Formula	Symmetry	Case	expt.	Method	Remark	V/N [Å³/atom]
ScAl4BN6	Cm	at 3 GPa	-	PET-MAD-S 1.6 (machine-learned potential)	-	10.2
phenacite-type germanium(IV) nitride	-	+2.4% uniaxial strain along [1-100]	-	DFT-PBEsol	-	12.5
CoCuFePd	Pmmm, orthorhombic	+1.5% biaxial strain in the (001) plane	-	PET-OMat-S (machine-learned potential)	-	12.8
rock-salt zirconium mononitride	Fm-3m, cubic	-	volume 11.99 Å³/atom (diffraction)	DFT (LDA)	-	11.6
CHfOSr	R3m, rhombohedral	-1.6% biaxial strain in the (0001) plane	-	DFT-PBEsol	-	14.4
Br₃Cl₃Cs₂Ge₂	P-4m2, tetragonal	-	-	DFT (LDA)	-	29.3
IrNi₆PtSi₈	Pm, monoclinic	-	-	MACE-MPA-0 (machine-learned potential)	-	12.8
YAlSe3	Pm-3m	at 2.5 GPa	-	SevenNet-l3i5 (machine-learned potential)	-	22.6
Al₂BGaInN₅	R3m, rhombohedral	-	-	DFT-r2SCAN	-	10.7
InGaY2N4	P-42m	-	-	SevenNet-0+D3(BJ) (machine-learned potential)	-	15.9
HfNbO₈Zr₂	P2/m, monoclinic	-	-	MACE-MPA-0 (machine-learned potential)	-	11.1
Cu2ZnSnS3Se	P1	+3.6% uniaxial strain along [010]	-	DFT-r2SCAN	-	20.8
ordered Mg₀.₇₅Zn₀.₂₅O	Pm-3m, cubic	+1.2% uniaxial strain along [111]	-	PET-MAD-S 1.6 (machine-learned potential)	-	9.5
PbTe₂Zn	P3m1, trigonal	-	-	DFT (LDA)	-	34.3
Nb2TiMoO8	Cm	-	-	DFT-PBEsol	not the ground state	12.6
wurtzite CdTe	P63mc	-	CdTe (F-43m): volume 34.01 Å³/atom (diffraction)	SevenNet-l3i5+D3(BJ) (machine-learned potential)	-	34.8
bct tin	I4/mmm, tetragonal	-2.4% uniaxial strain along [100]	unstrained Sn (I4/mmm): volume 29.51 Å³/atom (diffraction)	AM05	-	26.0
C₄Si₂Ta₃Ti₃	P3m1, trigonal	-0.8% biaxial strain in the (0001) plane	-	DFT-PBE	-	12.5
ordered GaAs₀.₂₅Sb₀.₇₅	Amm2, orthorhombic	Amm2 order with 42% unlike pairs	-	MACE-MPA-0 (machine-learned potential)	-	28.3
Sc	Fm-3m	-	volume 23.41 Å³/atom (diffraction)	DFT-PBEsol	-	23.6
As	Pm-3m	-	As (R-3m): volume 21.33 Å³/atom (78 K, diffraction)	SevenNet-l3i5 (machine-learned potential)	-	20.3
MoPtSe₂Te₂	P3m1, trigonal	-	-	PBE+D3(BJ)	-	22.1
WC-type hafnium mononitride	-	-	HfN (Fm-3m): volume 11.53 Å³/atom (diffraction)	DFT-r2SCAN	-	11.8
HfNbSe₄	P-4m2, tetragonal	-	-	MACE-MPA-0 (machine-learned potential)	-	22.8
As₂MnV	P-3m1, trigonal	-	-	DFT-PBEsol	-	14.9
ordered Cd₀.₂₅Zn₀.₇₅S	P3m1, trigonal	-	-	WC	-	20.5
simple cubic antimony	-	at 1.5 GPa	Sb (Pm-3m) at ambient pressure: volume 31.55 Å³/atom (diffraction)	LAK	-	30.6
L12 Pd₃V	-	-	Pd3V (I4/mmm): volume 14.34 Å³/atom (diffraction)	SevenNet-l3i5 (machine-learned potential)	not the ground state	14.9
N₈Si₃Zr₃	P31c, trigonal	-	-	DFT-r2SCAN	-	13.5
ordered AlP₀.₅As₀.₅	R3m, rhombohedral	at 0.5 GPa	-	PET-MAD-S 1.6 (machine-learned potential)	-	21.6
Ta2O5	Pmm2	+3.6% biaxial strain in the (001) plane	unstrained Ta2O5 (Pmmm): volume 12.73 Å³/atom (diffraction)	DFT-PBEsol	-	13.0
CsCl-type FeTi	-	+1.2% biaxial strain in the (001) plane	unstrained FeTi (Pm-3m): volume 13.18 Å³/atom (diffraction)	DFT-PBEsol	-	12.6